First-principles data

Sn2CdNi [P-3m1] | PBEsol | elastic constant C13 52.92 GPa | elastic constant C33 131.5 GPa | elastic constant C44 39.60 GPa | Poisson's ratio (Voigt–Reuss–Hill average) 0.302 | polycrystalline longitudinal sound velocity 3.973 km/s | v_t (polycrystal) 2.114 km/s
cubic BAs [F-43m], (110) surface, 8.5 Å film | PBE | avg. NN distance r_NN 2.047 Å | extent of the slab's atomic coordinates along the surface normal 7.171 Å | minimum interatomic distance 2.014 Å
Y2LiNaSe4 [C2/m], (0 1 0) slab, 6.1 Å thick film | HSE06@PBE | theoretical band-gap energy 2.30 eV
AlGa5PAs2Sb3 [Pm] | HSE06 (remark: doubtful: it includes the strain energy of another functional's geometry) | mixing energy relative to Ga6PAs2Sb3 and Al6PAs2Sb3 in the Pm structure 7.825 meV per atom
O3-RhNaO2 [R-3m], Pt at the Rh position (Pt_Rh), +0.75% biaxial strain in the (0001) plane, 1/7 doping | BLYP (remark: doubtful: it includes the strain energy of another functional's geometry) | ΔE_sub 2.07 eV
GeSb2Te4 [R-3m], In substituting for Ge, 1 in 4 | r2SCAN | ΔE_sub -0.95 eV
β-GaSe [P6_3/mmc], atomically thin sheet, 2 monolayers | HSE06@PBE | theoretical direct band gap 2.388 eV; vs experiment: bulk GaSe (P63/mmc): smallest direct gap = 1.97 eV (powder, diffuse reflectance)
ReRu3 [P63/mmc], Cd substituting for Re, 1 in 6 | PBE | ΔE_sub 2.27 eV
Al2NiRu [P4mm] | PBE | a-axis length 2.999 Å | lattice parameter c 17.20 Å
SnSi3S4Se4 [P1] | MACE-MPA-0 (machine-learned potential) | Hill shear modulus 13.44 GPa | isotropic Young's modulus in the Voigt–Reuss–Hill (VRH) scheme 33.02 GPa | frequency of the highest optical mode at Γ in the computed cell 475.2 cm^-1 | mixing energy relative to SiSSe and SnSSe in the P1 structure -11.44 meV per atom
InTe [R3m], atomically thin sheet, 2 monolayers | LDA | theoretical direct band gap 0.922 eV; vs experiment: InTe (P63/mmc): band gap = 2.1 eV (film, 1 layer, scanning tunnelling spectroscopy)
AlBN2 [R3m], (11-20) slab, 11.4 Å thick film | PBEsol (remark: doubtful: the cells may differ in a second way, such as a distortion that only some of them made, so their differences needn't come from the stated change) | surface energy γ 0.55 J/m²
Pb2Ni3S2 [R-3m], at a (0001) biaxial strain of -1.5% | rSCAN | theoretical E_LUMO − E_HOMO 0.000 eV
VO2, (100) film, about 9 Å thick, with Se for the outermost O | AM05 | N(E) within ~0.2 eV of E_F 0.462 states/eV per atom | spin polarization P close to the Fermi level 74.38 % | largest single-site spin moment (m_max) 1.408 Bohr magnetons
PtSb, (10-10) film, about 11 Å thick | r2SCAN | work function Φ 4.63 eV
NbRu2Al [Fm-3m] | LDA | N(E) within ~0.4 eV of E_F 0.131 states/eV per atom